| compound | symmetry | case | functional | remark | result | experimental value |
|---|---|---|---|---|---|---|
| NbCo<sub>2</sub>Cu | I4/mmm | at the lattice parameters of MoCo<sub>2</sub>Cu | r²SCAN | - | density of states within about 0.2 eV of the Fermi level 0.712 states/eV per atom; mean Fermi velocity 3.384 10⁵ m/s; largest spin moment on one atom 0.002 μB | - |
| Ta<sub>4</sub>IrAg<sub>3</sub>Al<sub>4</sub> | Amm2 | under 10 GPa | PBEsol | - | volume 15.1 Å³/atom | - |
| PtPd<sub>2</sub>Au | P4/mmm | biaxially strained by +3% in the (001) plane | PBEsol | - | density of states within about 0.2 eV of the Fermi level 1.447 states/eV per atom; mean Fermi velocity 2.748 10⁵ m/s; mean in-plane stress, positive in tension 3.511 GPa | - |
| Y<sub>4</sub>PdAu<sub>2</sub>Zn | R-3m | ε_[11-20] = +1%, uniaxial | HSE06 | - | theoretical band gap 0.00 eV | - |
| SnTe<sub>3</sub> | P4/mmm | - | MACE-MPA-0 (machine-learned potential) | - | formation energy -0.14 eV/atom | - |
| NbW<sub>6</sub>Al | P4/mmm | biaxially strained by +0.8% in the (001) plane | PBEsol | - | density of states within about 0.2 eV of the Fermi level 0.756 states/eV per atom; energy relative to the unstrained cell 2.160 meV/atom; mean in-plane stress, positive in tension 2.799 GPa | - |
| V3GaC | Pm-3m | - | HSE06 | doubtful | formation energy -0.52 eV/atom | - |
| Bi<sub>2</sub>OS<sub>2</sub> | P4/nmm | under 2 GPa | rev-vdW-DF2 | - | theoretical band gap 0.86 eV | Bi2OS2 (tetragonal layered, CeOBiS2 type, P4/nmm) at ambient pressure: band gap 0.99 eV (powder, diffuse reflectance) |
| Ta3NbW2Ag2 | Pmm2 | at 12 GPa | HSE06 | - | theoretical band gap 0.00 eV | - |
| Li<sub>4</sub>Sn<sub>2</sub>S<sub>5</sub>O | Cm | - | PBEsol | - | formation energy -1.01 eV/atom | - |
| TaTiNbW4Cr | R-3m | R-3m order with 0% unlike pairs | LDA | doubtful: it includes the strain energy of another functional's geometry | formation energy 0.02 eV/atom | - |
| ScHfTaO<sub>6</sub> | P-31c | - | PBEsol | - | elastic constant C13 114.0 GPa; elastic constant C33 199.4 GPa; elastic constant C44 92.35 GPa; Poisson's ratio (Hill average) 0.286; longitudinal speed of sound in a polycrystal 6.210 km/s; transverse speed of sound in a polycrystal 3.402 km/s | - |